Calculations on C3Si5 (Cmm2, No. 35) with PBEsol yield an atomic volume of 12.2 A^3/atom.
Calculations on chalcopyrite MgGeAs2 with PBEsol yield a c13 of 47.73 GPa, a c33 of 67.51 GPa, a c44 of 36.30 GPa, a Hill-averaged Poisson ratio of 0.310, a polycrystalline longitudinal sound velocity of 4.663 km/s and a polycrystalline shear wave velocity of 2.446 km/s.
Calculations on α-Bi2SeO5 (Aem2, No. 39) (-1.5% isotropic strain within the (100) plane) with r2SCAN+D3(BJ) yield a conduction-band effective mass of 0.71 m_e.
With PBE, we obtain for Os2KS6 (Fd-3m, No. 227) a formation energy of -0.09 eV atom⁻¹.
Calculations on L10 FePt with PBE yield an electronic density of states near the Fermi level (within about 0.2 eV) of 0.672 states/eV per atom, a mean Fermi velocity ⟨vF⟩ of 5.024 10⁵ m/s, a spin polarization near EF of -41.08 % and a largest atomic spin magnetic moment of 2.944 μB. Experiment gives it an ordered moment of 2.8 μB (for Fe, by neutron diffraction, on a bulk sample).
With r2SCAN+SOC, we obtain for hexagonal close-packed Ta (remark: doubtful: it includes the strain energy of another functional's geometry) a total energy with respect to the body-centered cubic phase of 288.2 meV per atom.
Calculations on NiCo2Mo2Si4 (P3m1, No. 156) with MACE-MPA-0 (machine-learned potential) yield a formation energy of -0.18 eV atom⁻¹.
With LAK, we obtain for AlCuAgPt (Pmmm, No. 47) an electronic density of states near the Fermi level (within about 0.2 eV) of 0.331 states/eV per atom and a mean Fermi velocity ⟨vF⟩ of 7.974 10⁵ m/s.
With LDA, we obtain for Al5Cu3Pt2 (P4/mmm, No. 123) (-1.5% isotropic strain within the (001) plane) an electronic density of states near the Fermi level (within about 0.2 eV) of 0.277 states/eV per atom.
With PET-MAD-S 1.6 (machine-learned potential), we obtain for Ge5Si9 (R3m, No. 160) (-0.5% isotropic strain within the (10-10) plane) an atomic volume of 20.9 A^3/atom.
With PBEsol, we obtain for MnCdO2 (R-3m, No. 166) (-2.4% isotropic strain within the (0001) plane) (remark: doubtful) an electronic density of states near the Fermi level (within about 0.2 eV) of 0.193 states/eV per atom and a spin polarization near EF of 83.27 %.
Calculations on PbZrBa2O6 (P4/mmm, No. 123) with PBE yield a bulk elastic modulus of 126 GPa.
With PET-OMat-S (machine-learned potential), we obtain for a two-dimensional crystal of PbCl2 (biaxial strain ε∥ = +3%) (remark: without LO-TO splitting) an ω_max(Γ) of 159 1/cm.
With PET-OMat-S (machine-learned potential), we obtain for CuAl2-type RhZr2 (-0.75% isotropic strain within the (001) plane) (remark: without LO-TO splitting) an ω_max(Γ) of 206 1/cm.
With PET-OMat-S (machine-learned potential), we obtain for Mo3WTa3 (R3m, No. 160) (-1.5% isotropic strain within the (0001) plane) an atomic volume of 16.5 A^3/atom.
Calculations on Ti3Hf2C5 (R-3m, No. 166) (-0.5% isotropic strain within the (0001) plane) with PBE yield a unit cell dimension a of 3.150 Å, a unit cell dimension c of 38.66 Å, a calculated density of 8.405 g/cm^3, a mean distance to the closest neighbouring atom of 2.222 Å, a minimum first-shell coordination distance d_min of C of 2.197 Å and a distance from C to its farthest first-shell neighbor of 2.278 Å.
Calculations on TaSTe (P-6m2, No. 187) with PET-OMat-S (machine-learned potential) (remark: doubtful: it includes the strain energy of another functional's geometry) yield a formation energy of -0.61 eV atom⁻¹.
Calculations on In2SeS (P-6m2) with r2SCAN+rVV10 yield a hole effective mass mh* harmonically averaged over directions of 0.252 m_e.
Calculations on ZnAg2GeH8 (P3m1, No. 156) with LDA yield an electronic density of states near the Fermi level (within about 0.4 eV) of 0.113 states/eV per atom.
With LDA, we obtain for B2 GaNi (-2% isotropic strain within the (110) plane) an electronic density of states near the Fermi level (within about 0.2 eV) of 0.397 states/eV per atom, a mean Fermi velocity ⟨vF⟩ of 7.664 10⁵ m/s, an elastic strain energy of 9.696 meV per atom and an avg. in-plane stress (+ = tension) of -6.976 GPa.
Calculations on zinc-blende SnC with PBEsol yield a hole effective mass mh* harmonically averaged over directions of 0.174 m_e.
With RPBE, we obtain for rock-salt InN a calculated energy gap of 0.00 eV. Experiment gives InN (phase not stated) a band gap of 0.7 eV (approximate, revised value).
Calculations on PtPd3Ge4 (Pm) with PBEsol yield a calculated density of 10.48 g/cm^3, a mean distance to the closest neighbouring atom of 2.484 Å, a unit cell dimension a of 5.720 Å, a unit cell dimension b of 3.619 Å, a unit cell dimension c of 6.159 Å and an interaxial angle β in the conventional cell of 90.02 degrees.
With PBEsol, we obtain for AlInSb2 (P-4m2, No. 115) (at 8 GPa) an atomic volume of 28.1 A^3/atom.